First-principles data

1. Li₂MgI₄ [Cmmm, no. 65]: HSE12s calculated largest spacing between adjacent energy levels near the Fermi level 4.314 eV, calculated E_gap (HOMO-LUMO) 4.314 eV
2. Rb2NaIrCl6 [I4/m], neutral Cl vacancy (6-fold site), 30-atom cell: PBEsol+SOC calculated largest spacing between adjacent energy levels near the Fermi level 0.636 eV, calculated E_gap (HOMO-LUMO) 0.636 eV
3. Cu₂HgSnS₄ [I4̄2m, no. 121], Ni substituting for Cu (NiCu), 1/8 substitution: HSE06 calculated largest spacing between adjacent energy levels near the Fermi level 0.490 eV, calculated E_gap (HOMO-LUMO) 0.490 eV, net magnetic moment of the simulation cell (spin only) 1.002 μ_B, maximum local spin moment 0.937 μ_B [expt.: undoped Cu2HgSnS4 (I-42m): band gap = 0.83 eV (powder, UV/Vis/NIR diffuse reflectance)]
4. Ga₂Al₄As₃Sb₃ [Pm, no. 6]: r2SCAN calculated largest spacing between adjacent energy levels near the Fermi level 0.791 eV, calculated E_gap (HOMO-LUMO) 0.791 eV